AlB2-type Zn2Sc | r2SCAN | electronic DOS in a window of about ±0.4 eV centered on the Fermi energy 0.616 states/eV per atom | intraband plasma frequency ωp (isotropic average) 5.663 eV | in-plane Drude plasma frequency 4.872 eV | bare c-axis plasma frequency ωp,c 6.981 eV | orientation-averaged ρλ product 9.948 10⁻¹⁶ Ω m² | basal-plane resistivity scaling figure of merit (ρ0λ) 12.98 10⁻¹⁶ Ω m²
PtIrW2 (No. 25) | OFR2 | formation enthalpy -0.3 eV per atom
tetradymite (Bi2Te2S) | r2SCAN+rVV10+SOC | atomic volume 32 Å³/atom; vs lab value: volume = 32.29 Å³/atom (diffraction)
ZrGe2CuN (P4/mmm) | HSE06 | electronic DOS in a window of about ±0.2 eV centered on the Fermi energy 0.268 states/eV per atom